1. D019 WCo3 (space group P63/mmc), -3% biaxial strain in the (0001) plane, other dimensions held: DFT-HSE06 (remark: doubtful; without LO-TO splitting) highest optical phonon frequency at Γ 374 1/cm
2. CuGaW2O6 (space group R3), +1.6% biaxial strain in the (0001) plane, other dimensions held: DFT-r2SCAN (remark: without LO-TO splitting) highest optical phonon frequency at Γ 633 1/cm
3. As1 Au1 Ba1 Ca1 (space group F-43m, #216): DFT-PBEsol (remark: without LO-TO splitting) highest optical phonon frequency at Γ 137 1/cm
4. AlSb (space group F-43m), +2.25% shear strain between [110] and [001]: PET-OMAD-S (machine-learned potential) (remark: without LO-TO splitting) highest optical phonon frequency at Γ 313 1/cm; vs experimental value: unstrained AlSb (F-43m): highest zone-centre phonon = 319 cm⁻¹ (infrared reststrahlen reflectivity)
5. Cs1 La2 Na1 Te4 (space group P2/m, #10): DFT-HSE06 (remark: without LO-TO splitting) highest optical phonon frequency at Γ 149 1/cm
6. Ag3CuCl4 (space group I-42m), +2.4% biaxial strain in the (100) plane: DFT-r2SCAN (remark: without LO-TO splitting) highest optical phonon frequency at Γ 233 1/cm
7. Ga1 Ti3 Zn2 (space group P4/mmm, #123), -0.75% (001) biaxial strain: DFT-r2SCAN (remark: without LO-TO splitting) highest optical phonon frequency at Γ 263 1/cm
8. Al1 Pt1 Ti1 (space group P63/mmc, #194), +2.4% [11-20] uniaxial strain: DFT-HSE06 (remark: without LO-TO splitting) highest optical phonon frequency at Γ 342 1/cm
9. Ag8 Co1 Cu1 (space group Cmmm, #65): EAM (force field) (remark: not the ground state; without LO-TO splitting) highest optical phonon frequency at Γ 204 1/cm
10. NiAs-type TiS, -1.2% [1-100] uniaxial strain: DFT-PBEsol (remark: without LO-TO splitting) highest optical phonon frequency at Γ 363 1/cm
11. Cd3 Mg2 Se1 Te4 (space group R3m, #160), +2.4% (10-10) biaxial strain: DFT-HSE06 (remark: without LO-TO splitting) highest optical phonon frequency at Γ 290 1/cm
12. Au6 Pd1 Zn1 (space group I4/mmm, #139), with the lattice vectors of CdPdAu6: PET-MAD-S 1.6 (machine-learned potential) (remark: without LO-TO splitting) highest optical phonon frequency at Γ 157 1/cm
13. Cl4 Cs2 O2 Os1 (space group C2/m, #12): DFT-HSE06 (remark: without LO-TO splitting) highest optical phonon frequency at Γ 993 1/cm
14. Al4 Au1 Mg1 (space group C2/m, #12): EAM (force field) (remark: without LO-TO splitting) highest optical phonon frequency at Γ 319 1/cm
15. Hf3VAl2C2 (space group P3m1): DFT-PBEsol (remark: without LO-TO splitting) highest optical phonon frequency at Γ 632 1/cm
16. Bi1 K2 Mg2 Sb1 (space group P4mm, #99): DFT-r2SCAN (remark: without LO-TO splitting) highest optical phonon frequency at Γ 261 1/cm
17. Cu1 Lu3 O6 (space group P-1, #2), +1% [100] uniaxial strain: DFT-r2SCAN (remark: without LO-TO splitting) highest optical phonon frequency at Γ 647 1/cm
18. Ag3 Co1 Zn4 (space group P4/mmm, #123): DFT-PBEsol (remark: without LO-TO splitting) highest optical phonon frequency at Γ 244 1/cm
19. skippenite (Bi2Se2Te) (space group R-3m), -0.75% biaxial strain in the (0001) plane: PET-OMat-S+D3(BJ) (machine-learned potential) (remark: without LO-TO splitting) highest optical phonon frequency at Γ 168 1/cm; vs experimental value: unstrained Bi2Se2Te (rhombohedral tetradymite-type, R-3m): highest zone-centre phonon = 159 cm⁻¹ (300 K, polarised micro-Raman)
20. Ag2 Al1 Ba1 Mg1 (space group I-4m2, #119): HISS (remark: without LO-TO splitting) highest optical phonon frequency at Γ 213 1/cm
21. bromellite (BeO), -2% (10-10) biaxial strain: DFT-r2SCAN (remark: without LO-TO splitting) highest optical phonon frequency at Γ 918 1/cm; vs experimental value: unstrained BeO (bromellite, P63mc): highest zone-centre phonon = 1097 cm⁻¹ (Raman)
22. chalcopyrite CdSiP2: DFT-r2SCAN (remark: without LO-TO splitting) highest optical phonon frequency at Γ 477 1/cm
23. Cu1 Ga2 Pt2 (space group P-3m1, #164): HISS (remark: without LO-TO splitting) highest optical phonon frequency at Γ 222 1/cm
24. Hf1 Si2 Ta2 Zr1 (space group I4mm, #107): DFT-HSE06 (remark: without LO-TO splitting) highest optical phonon frequency at Γ 365 1/cm